DFT results

When a nanosheet of monoclinic W₄MoS₇Se₃ (space group Cm, monoclinic) (1-layer) is calculated with r²SCAN+D3(BJ), the formation energy from the elements is -0.8 eV per atom. When monoclinic B₈P₂As₂Bi₃Sb (space group Pm, monoclinic) is calculated with mBEEF (remark: doubtful), the electron band mass is 0.33 mₑ. We ran PBEsol+D3(BJ) on Bi incorporated on the As sublattice (Bi_As) (site 2 of 3) in rhombohedral Ga₄Al₂PAs₅ (space group R3, rhombohedral) (1 in every 20 substituted) and found that its calculated widest DOS gap near the Fermi level EF is 0.761 eV and its calculated HOMO-LUMO energy gap ΔEHL is 0.761 eV. When a neutral missing Ir atom (v_Ir) in tetragonal CrIr₂Zn (space group P4/mmm, tetragonal) (32-site supercell, all Δμ = 0 relative to the elemental phases) is calculated with PBEsol, the formation enthalpy is 2.4 eV. We ran r2SCAN on NaLi3Ti4Ir4Sn4 (space group P-43m) and found that its directionally averaged hole effective mass (harmonic mean) is 0.810 mₑ, its median of the energy distribution of optical transitions is 3.277 eV and its formation energy referenced to the F4̄3m phases of LiTiIrSn and NaTiIrSn is 6.576 meV/atom. Experiment gives undoped Si (Ia-3) a band gap of 0.03 eV (far-infrared transmission). We ran HSE06 on Pb at a substitutional site (Pb_Si) in Si-III (1 in every 64 substituted) (remark: doubtful) and found that its calculated widest DOS gap near the Fermi level EF is 0.222 eV and its calculated HOMO-LUMO energy gap ΔEHL is 0.222 eV. When neutral S on the Sn site (S_Sn) in trigonal SnZrNb₂S₈ (space group P3m1, trigonal) (48-site supercell) is calculated with r²SCAN+D3(BJ)-ATM, the DOS near EF (about ±0.4 eV) is 0.347 states/eV per atom. We ran PBEsol on Ir incorporated on the Ag sublattice (Ir_Ag) in monoclinic Ag₂CO₃ (space group P2₁/m, monoclinic) (25% Ir doping) (remark: doubtful: the moment doesn't fit the electron count, so bands are partly filled on this k-mesh) and found that its net spin magnetic moment per cell is 0.584 μB and its highest spin magnetic moment among all atomic sites is 0.356 μB.